DFT (r2SCAN) gives CaCuAs in P4/nmm an E_f of -0.86 eV atom⁻¹.
hybrid DFT (HSE06) predicts that Zr2PbB in R-3m, No. 166 has a computed VBM–CBM gap of 0.00 eV.
MACE-MPA-0 (machine-learned potential) predicts that WMoC in Pca21, No. 29 (-0.8% [001] uniaxial strain) has a volume per atom of 12.5 Å3/atom.
rev-vdW-DF2 gives MgSn5O6 in P4mm (at 1.5 GPa) a me* of 0.34 mₑ.
r2SCAN+D3(BJ) gives InGaS2Se in Cmc21, No. 36 a directionally averaged hole effective mass (harmonic mean) of 0.825 mₑ and a median of the energy distribution of optical transitions of 5.840 eV.
DFT-PBEsol predicts that In4Ga2AlP7 in R3m, No. 160 (-0.5% [1-100] uniaxial strain) has a computed VBM–CBM gap of 0.71 eV.
hybrid DFT (HSE06) predicts that Pt2Pd3Si4 in P3m1, No. 156 has an electronic density of states near the Fermi level (within about 0.2 eV) of 0.291 states/eV per atom.
DFT (r2SCAN) predicts that PbPtF6 in R-3m (remark: doubtful) has an E_f of -1.98 eV atom⁻¹.
evGW0@r2SCAN gives Ba4YSbS8 in Cmmm, No. 65 a computed direct band gap of 2.010 eV.
r2SCAN+D3(BJ)-ATM predicts that C6H12N2O8 in P-1 (at 2 GPa) has a volume per atom of 7.8 Å3/atom. Experimentally, C6H12N2O8 (P-1) at ambient pressure has a volume of 8.99 Å³/atom (120 K, diffraction).
DFT (r2SCAN) predicts that CsEuTe2 in P63/mmc, No. 194 (-1.2% [0001] uniaxial strain) has a net magnetic moment μ of 1.50 Bohr magnetons per atom.
PET-OMAD-S (machine-learned potential) predicts that In6GaP6Sb in R3m, No. 160 has a lowest ω_opt(Γ) (< 0 if imaginary) of 26.84 cm⁻¹.